r2SCAN-L predicts that the lanthanum silver selenide LaAg5Se4 in C2/m has a volume of 24.9 Å³/atom.

CHGNet 0.3.0 (machine-learned potential) predicts that LaCrO3 in R-3c (+1.5% biaxial strain in the (10-10) plane) has a volume of 12.3 Å³/atom. Experimentally, unstrained LaCrO3 (R-3c) has a volume of 11.79 Å³/atom (diffraction).

MACE-MPA-0 (machine-learned potential) gives the strontium niobium ruthenium oxide Sr8NbRuO12 in R-3 a volume of 15.6 Å³/atom.

r2SCAN+D3(BJ) predicts that BrCN in I4mm (at 4 GPa) has a volume of 19.8 Å³/atom.

MACE-MPA-0 (machine-learned potential) gives the magnesium zinc mercury telluride MgZnHg2Te4 in I-42m (under biaxial strain of +1% in the (001) plane) a volume of 34.8 Å³/atom.

DFT-PBEsol predicts that the indium gallium aluminum phosphide In2Ga3Al3P8 in P3m1 has a volume of 21.5 Å³/atom.

SevenNet-l3i5 (machine-learned potential) gives the barium iridium aluminum oxide BaIrAlO6 in P312 a volume of 14.7 Å³/atom.

CHGNet 0.3.0 (machine-learned potential) predicts that orthorhombic CKNS has a volume of 22.5 Å³/atom. Experimentally, it has a volume of 20.93 Å³/atom (diffraction).

DFT-PBEsol predicts that the lanthanum thallium telluride LaTlTe2 in R-3m has a volume of 36.0 Å³/atom.

rev-vdW-DF2 gives ordered In0.5Al0.5Cl3 in C2 (ε_[100] = +1.5%, uniaxial) a volume of 24.5 Å³/atom.

vdW-DF-cx predicts that wurtzite indium monophosphide in P63mc has a volume of 26.2 Å³/atom. Experimentally, InP (F-43m) has a volume of 25.27 Å³/atom (diffraction).

DFT-r2SCAN gives the zirconium palladium silicide ZrPdSi in Pnma a volume of 16.4 Å³/atom.